When TlNaS [P4/nmm] is calculated with PET-OMAD-S+D3(BJ) (machine-learned potential), the E_f is -0.72 eV per atom.

We ran DFT-PBEsol on Sr4Te2BrCl3 [Cm] and found that its softest optical mode frequency at q = 0 (negative if unstable) is 48.69 cm^-1, its one-third of the trace of the high-frequency dielectric tensor is 4.249 and its polarization-averaged long-wavelength refractive index is 2.061.

We ran hybrid DFT (HSE06) on Ta₄ZrRh [P4/mmm] and found that its average DOS within approximately ±0.2 eV of the Fermi level is 0.750 states/eV per atom.

We ran hybrid DFT (HSE06) on Ni2In3 [P-3m1] (+2% biaxial strain in the (11-20) plane) (remark: without LO-TO splitting) and found that its highest Γ-point phonon frequency is 195 cm^-1.

We ran DFT-PBEsol on Li₂MgSiSe₃S [P1] and found that its softest optical mode frequency at q = 0 (negative if unstable) is 68.44 cm^-1, its one-third of the trace of the high-frequency dielectric tensor is 4.838 and its polarization-averaged long-wavelength refractive index is 2.200.

When SiO₂ [I4̄2d] is calculated with r2SCAN+rVV10 (remark: doubtful: it includes the strain energy of another functional's geometry), the E_f is -3.07 eV per atom. When SiO2 (cristobalite) is measured, the formation enthalpy is -909.5 kJ/mol (298 K).

When Al5P4As [I-4m2] (at 3 GPa) is calculated with DFT-PBEsol (remark: without LO-TO splitting), the highest Γ-point phonon frequency is 482 cm^-1.

When RuPdP [F4̄3m] is calculated with DFT (LDA), the elastic tensor component C44 is 64.04 GPa, the ν (Hill average) is 0.329, the longitudinal wave velocity of the polycrystalline aggregate is 6.321 km s⁻¹, the S-wave velocity of the polycrystalline material is 3.193 km s⁻¹ and the θD from the mean sound velocity is 443.0 K.

When Mg₆Zn₂N [Fm3̄m] is calculated with r2SCAN+rVV10, the average DOS within approximately ±0.2 eV of the Fermi level is 0.313 states/eV per atom.

We ran DD-r2SCANH on K₂Tl₂Se₃S [Fmm2] and found that its calculated energy gap is 2.33 eV.

We ran PET-OMat-S (machine-learned potential) on VPd₅ [Cmmm] and found that its bulk modulus is 173 GPa.

We ran DFT (r2SCAN) on LaLuS₂ [R3m] and found that its average DOS within approximately ±0.2 eV of the Fermi level is 0.269 states/eV per atom, its intraband plasma frequency ωp (isotropic average) is 2.329 eV, its intraband plasma energy for polarisation parallel to the basal plane is 2.570 eV, its bare c-axis plasma frequency ωp,c is 1.750 eV, its ⟨ρλ⟩ (orientational average) is 42.00 10⁻¹⁶ Ω m² and its ρ0λ within the basal plane is 35.97 10⁻¹⁶ Ω m².

When InGa₃VSb₅ [R3m] is calculated with HISS, the magnetization M is 0.20 μB per atom.

We ran PBEsol+SOC on Fe₂Pd₃Zn [P4/mmm] and found that its calculated energy gap is 0.00 eV.

When MgCd₂Te₃ [Cmc2₁] (same cell size and shape as MgHg₂Te₃) is calculated with MACE-MPA-0 (machine-learned potential), the softest optical mode frequency at q = 0 (negative if unstable) is 30.62 cm^-1.

We ran WC on Zr₃Si [I4/mmm] and found that its average DOS within approximately ±0.2 eV of the Fermi level is 1.018 states/eV per atom and its ⟨vF⟩ is 3.036 10⁵ m/s.

When Sr2ZnGa3 [Pmm2] is calculated with DFT-PBEsol (remark: doubtful: it relaxed to a cell whose proportions differ from the given one's by over 8%), the softest optical mode frequency at q = 0 (negative if unstable) is 76.95 cm^-1, the electron-phonon coupling strength λ is 0.486 and the electronic mean free path ℓ at 300 K is 4.675 nm.

When Ba₃Bi₂Se₆ [R3̄m] (same cell size and shape as Sr₃Bi₂Se₆) is calculated with DD-r2SCANH, the calculated smallest direct gap is 1.213 eV.

When B₄NP₃ [P3m1] is calculated with DFT (LDA), the electron effective mass m* is 0.37 m₀.

We ran TPSS on CuScTe2 [R3m] and found that its direction-averaged hole mass mh (harmonic mean) is 0.574 m₀.

We ran r2SCAN+rVV10 on Sn₃S₄Se₂ [C2/m] (uniaxially strained by -4.5% along [010], zero transverse strain) and found that its calculated smallest direct gap is 1.297 eV.

When Ba₄TlIn₃Sb₄ [Cm] is calculated with DFT-PBEsol (remark: doubtful), the electron effective mass m* is 0.42 m₀.

We ran hybrid DFT (HSE06) on Al7P2As4Sb [R3m] and found that its calculated energy gap is 0.93 eV.

When BaRhNiGa₂ [I4̄m2] is calculated with DFT (r2SCAN), the electrical resistivity at 300 K is 27.2 micro-ohm cm.

When AlN (ε_[0001] = +0.5%, uniaxial) is calculated with DFT (LDA), the volume per atom is 10.2 Å^3/atom. In experiments on unstrained AlN (P63mc), the volume is 10.43 Å³/atom (diffraction).

We ran MS0 on AuInTe₂ [P1] (ε_biax = +1.6% in the (001) plane) and found that its volume per atom is 32.9 Å^3/atom.

We ran DFT-PBEsol on SiWO₅ [Amm2] and found that its volume per atom is 11.4 Å^3/atom.

When HfNiRhIn [F4̄3m] is calculated with DFT-PBEsol, the elastic tensor component C44 is 80.52 GPa, the intraband plasma frequency ωp (isotropic average) is 4.645 eV, the ⟨ρλ⟩ (orientational average) is 10.41 10⁻¹⁶ Ω m², the ν (Hill average) is 0.379, the longitudinal wave velocity of the polycrystalline aggregate is 4.469 km s⁻¹ and the S-wave velocity of the polycrystalline material is 1.971 km s⁻¹.

We ran DFT-PBEsol on InAl2P3 [Imm2] (-1.2% biaxial strain in the (001) plane) and found that its calculated smallest direct gap is 1.526 eV.

We ran rSCAN on ScCuSi [P6₃/mmc] and found that its average DOS within approximately ±0.2 eV of the Fermi level is 0.388 states/eV per atom.

We ran PET-MAD-S 1.6 (machine-learned potential) on Al₅AsSb₄ [R3m] (ε_biax = -1.6% in the (0001) plane) and found that its energy relative to the unstrained structure is 5.496 meV per atom and its average in-plane stress (tensile positive) is -1.976 GPa.

When SrGe₂Bi [P4/mmm] is calculated with PET-MAD-S 1.6 (machine-learned potential), the bulk modulus is 49 GPa.